Simulation summary

NbWS2Se2 in P3m1, No. 156, neutral Se-on-W antisite, vs. pure elements, 24 atoms/cell
functional: PBE+D3(BJ)
formation energy E_f: 4.8 eV

W6MoN7 in Cm, No. 8
functional: DFT (PBE)
cell parameter a: 7.628 Å
unit-cell edge length b: 2.867 Å
unit-cell edge length c: 13.21 Å

LaNiC2 in Amm2, No. 38, (010) facet, 9.1 Å slab
functional: DFT (PBE)
work function Φ: 3.4 eV

Al4AsP3 in P-43m, No. 215
functional: RPBE
mean high-frequency relative permittivity: 8.323
directionally averaged long-wavelength refractive index: 2.885
refractive index difference ne − no: 0.000

AuAg2 in P-3m1
functional: revPBE
DOS near EF (about ±0.2 eV): 0.276 states/eV per atom
mean magnitude of the group velocity on the Fermi surface: 13.06 10⁵ m/s

IrCo in R-3m, No. 166, (11-20) facet, 9.2 Å slab
functional: DFT (LDA)
nearest-neighbor distance averaged over all atoms: 2.481 Å
film thickness (nucleus to nucleus): 7.702 Å
minimum nearest-neighbour distance: 2.424 Å

K2AlInTe4 in I-42m, No. 121
functional: DFT (r2SCAN)
ΔHf: -0.9 eV atom⁻¹

HfSiC2 in R3m, No. 160
functional: SevenNet-l3i5 (machine-learned potential)
remark: without LO-TO splitting
highest Γ-point phonon frequency: 800 cm⁻¹

lautite (CuAsS) in Pnma, (010) surface, 5.7 Å film
functional: DFT (PBE)
E_vac − E_CBM: 4.0 eV

B5AlSb6 in P3m1, No. 156
functional: DFT (PBEsol)
cell parameter a: 7.517 Å
unit-cell edge length c: 18.98 Å

alpha-Co, (10-10) facet, 8.6 Å slab
functional: DFT (PBEsol)
work function Φ: 3.8 eV
measured: Co (P63/mmc): work function 4.97 eV (measured in UHV)

MoWS4 in P-6m2, No. 187
functional: HSE03
theoretical widest gap in the density of states around EF: 1.212 eV
theoretical occupied-unoccupied gap: 1.212 eV
measured: MoWS4 (alloy, P63/mmc): band gap 1.4 eV (photoluminescence at ambient conditions)

SiSn in Pmm2, No. 25, (100) facet, 6.4 Å thick hydrogen-passivated film
functional: DFT (PBE)
z_max − z_min of the non-H nuclei in the slab: 4.482 Å
shortest distance between non-H atoms: 2.352 Å

m-HfO2, (010) facet, 5.2 Å slab
functional: HSE06@PBE
theoretical direct gap Eg,dir: 3.457 eV
measured: bulk HfO2 (monoclinic, P21/c): smallest direct gap 5.61 eV (powder, 300 K, diffuse reflectance)

BiSb3Te6, neutral Te vacancy (site 6 of 6) in a sheet, 20-atom cell
functional: PBEsol+D3(BJ)
remark: doubtful
E_vac − E_CBM: 4.4 eV

stishovite (SiO2), Ga-for-Si substitution, 1 in every 8 substituted
functional: DFT (PBEsol)
remark: doubtful
energy of substitution: 4.6 eV

TaC, slab cut parallel to the (11-20) plane, thickness ≈ 8 Å
functional: AM05
remark: doubtful
DOS near EF (about ±0.2 eV): 0.332 states/eV per atom

LuScSi2O7 in C2, No. 5
functional: MACE-MPA-0 (machine-learned potential)
ΔHf: -3.4 eV atom⁻¹

Sr2NCl in R-3m, No. 166, C-for-N substitution, +1% biaxial strain in the (0001) plane, 1/7 doping
functional: HSE06@PBE
remark: doubtful
theoretical widest gap in the density of states around EF: 1.368 eV

MgZnSe2 in P63mc, No. 186
functional: DFT (PBE)
Debye temperature from elastic wave velocities: 250.8 K

MgCdZn2O4 in Cm, No. 8
functional: DFT (PBE)
me*: 0.17 mₑ

W3Mo2N5 in Cm, neutral B interstitial, 30-atom cell, from the pure elements
functional: PET-MAD-S 1.6 (machine-learned potential)
formation energy E_f: 3.1 eV

Cs6OBr3Cl in R-3c, No. 167
functional: SevenNet-0 (machine-learned potential)
Debye temperature from elastic wave velocities: 109.7 K

ZnHg8S3Te6 in P31m, No. 157
functional: DFT (PBE)
V/N: 33 Å³ per atom

FeCoNi2 in Pmm2
functional: DFT (PBE)
V/N: 11 Å³ per atom

tetragonal SrTiO3 in I4/mcm, No. 140, (100) facet, 11.1 Å slab
functional: DFT (PBE)
VBM depth below vacuum: 6.2 eV
measured: SrTiO3 (cubic perovskite, Pm-3m): ionisation energy 7.5 eV ((001) face, photoelectron spectroscopy)

NaCuO2 in C2/m, No. 12, (100) facet, 11.5 Å slab
functional: DFT (PBE)
VBM depth below vacuum: 5.5 eV

BiSb5Se6Te3, freestanding sheet
functional: DFT (PBE)
VBM depth below vacuum: 5.6 eV

gray As in R-3m, No. 166, neutral He interstitial defect, vs. pure elements, 32 atoms/cell
functional: WC
remark: doubtful: it includes the strain energy of another functional's geometry
formation energy E_f: 1.5 eV

W2GeSi3 in Cmmm, No. 65, neutral Ge-on-Si antisite (next to 1 Ge, 4 Si and 5 W), vs. pure elements, 24 atoms/cell
functional: r²SCAN+D3(BJ)+SOC
remark: doubtful: it includes the strain energy of another functional's geometry
formation energy E_f: 0.7 eV

PtPdSi in F-43m, No. 216, (110) facet, 8.1 Å slab
functional: DFT (PBE)
work function Φ: 5.0 eV

MgZn4S5 in R3m, (11-20) surface, 7.8 Å film
functional: DFT (PBE)
E_vac − E_CBM: 3.5 eV